DFT results

RPBE+D3+SOC predicts that BaCuP in P63/mmc has a calculated bandgap energy of 0.00 eV.
GW (G0W0@PBEsol) gives 1T-HfSe2 in P-3m1 (biaxial ε_∥ = +3%, (0001) plane) a calculated direct band gap of 1.939 eV. In experiments on unstrained HfSe2 (1T, P-3m1), the smallest direct gap is 2.02 eV (reflectivity).
PBEsol gives MoB4 in Immm a density of states within about 0.4 eV of the Fermi energy of 0.093 states/eV per atom.
HSE06 predicts that Mg3Hg3Se2Te4 in P3m1 (with the lattice vectors of Cd3Hg3Se2Te4) has a calculated bandgap energy of 0.86 eV.
PBEsol gives CoPtNi2Si4 in Pm (biaxial ε_∥ = +2%, (010) plane) a density of states within about 0.4 eV of the Fermi energy of 0.308 states/eV per atom.
r2SCAN gives IrRhPt6 in P-6m2 a density of states within about 0.2 eV of the Fermi energy of 1.748 states/eV per atom.
PBEsol gives LT-TiPtGe (biaxial ε_∥ = +0.8%, (001) plane) a density of 10.05 g cm⁻³, a mean nearest-neighbor separation of 2.568 Å, a shortest Pt–neighbor distance in the first coordination shell of 2.568 Å, a longest Pt bond length in the first coordination shell of 2.568 Å and a strain along the (001) plane normal of -0.978 %.
PET-MAD-S 1.6 (machine-learned potential) predicts that ScYAlN3 in P3m1 (with the lattice vectors of ScInAlN3) has a B_0 of 237 GPa.
PBE gives LaYO3 in P3m1 a static relative permittivity of 24.2. When LaYO3 (Pnma) is measured, the static permittivity is 29 (film, La2O3 and Y2O3 combined 1:1).
PBE+SOC predicts that WC-type NbN in P-6m2 (+2.25% shear strain between [0001] and [1-100]) has a density of states within about 0.2 eV of the Fermi energy of 0.118 states/eV per atom.
PBEsol gives Mg3CdO4 in Cm a unit cell dimension a of 10.73 Å, a b-axis length of 3.580 Å, a unit-cell parameter c of 10.77 Å, a density of 4.226 g cm⁻³, a mean nearest-neighbor separation of 2.058 Å and a β angle of the conventional unit cell of 108.7 degrees.
PET-OMat-S (machine-learned potential) predicts that L12 Au3Ag in Pm-3m has a shear modulus (VRH average) of 17.55 GPa, a Young's modulus (Voigt–Reuss–Hill average) of 50.25 GPa, a c11 of 135.6 GPa, a c12 of 115.9 GPa, a c44 of 25.85 GPa and a Voigt-Reuss-Hill Poisson ratio ν_VRH of 0.432.
HSE06@PBE predicts that CsRbPtCl6 in F-43m (at a pressure of 4 GPa) has a calculated bandgap energy of 2.92 eV.
MACE-MPA-0 (machine-learned potential) gives AlIn3O6 in R3 a shear modulus (VRH average) of 75.54 GPa, a Young's modulus (Voigt–Reuss–Hill average) of 196.6 GPa, a c11 of 295.7 GPa, a c12 of 138.8 GPa, a c13 of 100.5 GPa and a c33 of 234.3 GPa.
rev-vdW-DF2 predicts that Cr2OTeI2 in Pmm2 has an atomic volume of 25.3 Å³/atom.
r2SCAN gives ordered Tl3Si0.5Ge0.5F7 in Cmmm (at a pressure of 3 GPa) a unit cell dimension a of 10.85 Å, a b-axis length of 10.89 Å, a unit-cell parameter c of 5.832 Å, a density of 7.678 g cm⁻³, a mean nearest-neighbor separation of 2.114 Å and a shortest Si–neighbor distance in the first coordination shell of 1.694 Å.
PBE predicts that ordered Sn0.5Ge0.5 in P63mc has an atomic volume of 29.8 Å³/atom.
RPBE gives ordered Hf0.5Zr0.5O2 in P4/nbm a heat of formation of -3.27 eV per atom.
PBEsol gives Ga5AlP6 in Cm (biaxial ε_∥ = +2%, (001) plane) a unit cell dimension a of 6.798 Å, a b-axis length of 11.78 Å, a unit-cell parameter c of 6.626 Å, a density of 3.741 g cm⁻³, a mean nearest-neighbor separation of 2.360 Å and a shortest Ga–neighbor distance in the first coordination shell of 2.358 Å.
r2SCAN gives BeCdHgSe3 in P3m1 a hole effective mass m_h* harmonically averaged over directions of 0.203 mₑ, a shear modulus (VRH average) of 17.22 GPa, a Young's modulus (Voigt–Reuss–Hill average) of 46.77 GPa, a c11 of 71.51 GPa and a c12 of 39.00 GPa.
PET-OMat-S+D3(BJ) (machine-learned potential) gives ordered W0.5Mo0.5S2 in P-6m2 (+2.25% (0001) biaxial strain, out-of-plane dimension fixed) a lowest optical phonon frequency at Γ (imaginary shown as negative) of 22.91 cm-1.
PET-OMat-S (machine-learned potential) predicts that ScBi2FeO6 in R3 (biaxial ε_∥ = -1.2%, (0001) plane) has an E_strained − E_unstrained of 3.364 meV/atom and an average in-plane stress (tensile positive) of -3.406 GPa.
PBE predicts that Ga4NAs3 in Cmmm has an atomic volume of 17.4 Å³/atom.
PBEsol gives CsTlAs2F12 in P-1 (biaxial ε_∥ = -3.6%, (001) plane) an E_strained − E_unstrained of 3.342 meV/atom and an average in-plane stress (tensile positive) of -0.976 GPa.